DFT results

Task: estimate the r²SCAN result for Sm9Ga4 [I4/m].
Answer: cell volume per atom 27.8 A^3/atom
In experiments on it, the volume is 27.86 Å³/atom (diffraction).